compound & space group & case & theory & remark & result & experiment \\
\hline
orthorhombic ordered Ge$_{0.5}$Si$_{0.5}$O$_2$ & C222$_1$ & $\mathrm{Li_{i}}$ (q = 0) center, 24-atom cell, from the pure elements & PET-MAD-S 1.6 (machine-learned potential) & - & formation energy E$_f$ -1.58 eV & - \\
LiAlO2 & P41212 & (001) surface, 6.3 Å film & PBE+D3(BJ) & doubtful: it includes the strain energy of another functional's geometry & surface energy γ 1.82 J m-2 & - \\
orthorhombic Nb$_2$CN(100) surface & Imm2 & 7.5 Å film & GGA-PBE & - & N(E) within ~0.2 eV of E$_F$ 0.720 states/eV per atom & - \\
BiSbTe3 & - & sheet & HSE06@PBE & - & valence band maximum below the vacuum level 5.29 eV & - \\
Sb3Ga3Se6Te2S & - & sheet & GGA-PBEsol & - & average nearest-neighbor distance 2.657 Å; separation of the outermost nuclei along the surface normal 6.657 Å; cell parameter a 6.707 Å; mean bond length at the Te site for 3-fold coordination 2.937 Å; mean bond length at the S site for 3-fold coordination 2.605 Å & - \\
PdNi4 & R-3m & (10-11) surface, 4.4 Å film & GGA-PBEsol & - & average nearest-neighbor distance 2.363 Å; slab thickness between the outermost nuclei 3.592 Å; minimum atomic pair distance r$_{min}$ 2.310 Å & - \\
cubic SrSi$_2$ (strontium disilicide) & P4$_1$32 & (001) face, 9.8 Å film & AM05 & - & calculated band-gap energy 0.00 eV & bulk SrSi2 (P4332): band gap = 0.04 eV (polycrystal, electrical transport) \\
TiAs & P63/mmc & (11-20) surface, 5.4 Å film & GGA-PBEsol & - & work function Φ 4.35 eV & - \\
rhombohedral Pb$_2$CGe(11$\bar{2}$0) surface & R3m & 6.6 Å film & r²SCAN+SOC & - & work function Φ 4.17 eV & - \\
orthorhombic ruthenium diboride & - & $\mathrm{O_{i}}$ (q = 0) center, 24-atom cell & LAK & - & N(E) within ~0.4 eV of E$_F$ 0.229 states/eV per atom & - \\
orthorhombic YSc$_3$AlN$_5$ & Imm2 & - & PET-MAD-S 1.6 (machine-learned potential) & - & ω$_{max}$(Γ) of the simulation cell 706.4 1/cm & - \\
rhombohedral CaMgS$_2$(11$\bar{2}$0) surface & R$\bar{3}$m & 7.7 Å film & vdW-DF-cx & - & valence band maximum below the vacuum level 4.85 eV & - \\
tetragonal TiNi$_2$AuZn$_2$(110) surface & P4mm & 6.3 Å film & r²SCAN+rVV10 & - & N(E) within ~0.2 eV of E$_F$ 0.563 states/eV per atom & - \\
CdTe & P3m1 & neutral Te vacancy, 36-atom cell, Cd-rich & GGA-PBE & - & formation energy E$_f$ 1.73 eV & - \\
Hf2SnSiO8 & Pmm2 & - & vdW-DF-cx & - & average volume per atom 26.4 Å^3/atom & - \\
orthorhombic TiMo$_3$N$_2$(010) surface & Imm2 & 8.4 Å film & GGA-PBEsol & - & N(E) within ~0.2 eV of E$_F$ 0.621 states/eV per atom & - \\
rhombohedral B$_6$As (boron subarsenide) & R$\bar{3}$m & (10$\bar{1}$1) face, 9.7 Å film & GGA-PBE & - & CBM depth below vacuum 5.21 eV & - \\
hexagonal Pt$_6$GeSi$_2$ & P$\bar{6}$ & - & r²SCAN & - & N(E) within ~0.4 eV of E$_F$ 0.211 states/eV per atom & - \\
YAl2 & Fd-3m & Ge substituting for Al, 1 in 16 & revTPSS & doubtful: it includes the strain energy of another functional's geometry & substitution energy E$_{sub}$ -0.38 eV & - \\
monoclinic Ge$_3$Sn$_2$SiN$_8$ & Pm & - & GGA-PBE & - & mean bond length at the Si site for 4-fold coordination 1.786 Å; mean bond length at the Sn site for 4-fold coordination 2.036 Å & - \\
orthorhombic SiSe$_2$ (silicon diselenide) & Ibam & $\mathrm{Se_{i}}$ (q = 0) center, 48-atom cell & PBE+D3(BJ) & - & calculated largest gap near E$_F$ 1.476 eV; calculated HOMO-LUMO energy gap ΔE$_{HL}$ 1.476 eV & undoped SiSe2 (phase not stated): band gap = 2.4 eV \\
rock-salt lithium chloride(110) surface & - & 3.6 Å film & RPBE & doubtful: it includes the strain energy of another functional's geometry & surface energy γ 0.18 J m-2 & - \\
MoP & P63/mmc & S substituting for P, 6.25% S & GGA-PBEsol & - & cell parameter a 3.207 Å; lattice parameter c 12.71 Å; mean distance between the dopant and its 6 nearest neighbours 2.441 Å; per-atom volume change ΔV/V$_0$ 0.018 % & - \\
monoclinic W$_4$MoS$_5$Se$_5$ & Cm & $\mathrm{S_{Se}}$ (q = 0) center (site 4 of 5), 30-atom cell, from the pure elements & PBE+D3(BJ) & - & formation energy E$_f$ -0.59 eV & - \\